DFT results

KNa2SbS4 (I-42m)
functional: PBE+D4
volume: 24.8 Å³/atom

AgReO4 (I4_1/a)
functional: MACE-MPA-0 (machine-learned potential)
volume: 15.8 Å³/atom
measured: volume = 14.18 Å³/atom (297 K, diffraction)

dhcp Al (P6_3/mmc)
functional: PBEsol
volume: 16.2 Å³/atom
measured: Al (Fm-3m): volume = 16.60 Å³/atom (diffraction)

Hg2TeSe (P-4m2)
functional: r2SCAN+D3(BJ)-ATM
volume: 32.0 Å³/atom

Cu2Ag4GaSn (Amm2)
functional: PET-OMat-S (machine-learned potential)
volume: 16.9 Å³/atom

TiMoC (P3m1)
functional: PBE
volume: 12.7 Å³/atom

ScBiO2Se (Cmcm)
functional: SevenNet-0 (machine-learned potential)
volume: 17.2 Å³/atom

theta-Al2O3
functional: PET-MAD-S 1.6+D3(BJ) (machine-learned potential)
volume: 9.3 Å³/atom
measured: volume = 9.37 Å³/atom (diffraction)

SiGeS4O12 (P-1)
functional: PBE
volume: 13.2 Å³/atom

Hf3VO8 (C2/m)
functional: PBEsol
volume: 11.7 Å³/atom

Cd4S3Te (R-3m)
functional: MACE-MPA-0 (machine-learned potential)
volume: 22.7 Å³/atom

La3YZr4O14 (R-3m)
functional: SevenNet-0+D3(BJ) (machine-learned potential)
volume: 14.2 Å³/atom

TiGeO4 (P6_3mc)
functional: PBEsol
volume: 22.6 Å³/atom

MgPb4SnSe6 (P2/m)
functional: LDA
volume: 26.6 Å³/atom

HfZr (P-6m2)
functional: PBE
volume: 23.0 Å³/atom

chalcopyrite ZnGeAs2
functional: PBE
volume: 23.5 Å³/atom
measured: volume = 22.40 Å³/atom (diffraction)

Ge4SeS3 (R3m)
functional: rev-vdW-DF2
volume: 22.0 Å³/atom

Mg2BeCd2Te5 (R3m)
functional: PET-OMat-S (machine-learned potential)
volume: 32.8 Å³/atom

hexagonal PtSn
functional: PBEsol
volume: 20.0 Å³/atom
measured: volume = 19.81 Å³/atom (diffraction)

delafossite CuInO2
functional: PBE
volume: 14.2 Å³/atom
measured: volume = 13.60 Å³/atom (diffraction)

Hf5ZrGa2N2 (Cm)
functional: PBEsol
volume: 16.1 Å³/atom

Ge2SiN4 (R3m)
functional: PET-OMat-S (machine-learned potential)
volume: 9.6 Å³/atom

TaWGe4 (Cmmm)
functional: MACE-MPA-0 (machine-learned potential)
volume: 15.9 Å³/atom

aurivilliusite (Hg2OI)
functional: PBE+D3(BJ)
volume: 25.9 Å³/atom
measured: volume = 25.21 Å³/atom (diffraction)

Ta3Nb2VAsP5 (Cm)
functional: MACE-MPA-0 (machine-learned potential)
volume: 15.5 Å³/atom

hexagonal La2O3
functional: PBE
volume: 16.7 Å³/atom
measured: La2O3 (Ia-3): volume = 18.62 Å³/atom (diffraction)

Nb3As3IBr2 (Cm)
functional: PBE
volume: 23.9 Å³/atom

WZ AlAs
functional: PET-OMat-S (machine-learned potential)
volume: 23.6 Å³/atom
measured: AlAs (F-43m): volume = 22.67 Å³/atom (diffraction)

B2NP (P3m1)
functional: LDA
volume: 8.5 Å³/atom

Mg2GeSiN4 (P2_1)
functional: SevenNet-0 (machine-learned potential)
volume: 11.4 Å³/atom

YScGa2O6 (R3)
functional: r2SCAN
volume: 11.2 Å³/atom

MgSn2O3 (Cmme)
functional: r2SCAN+D3(BJ)
volume: 17.3 Å³/atom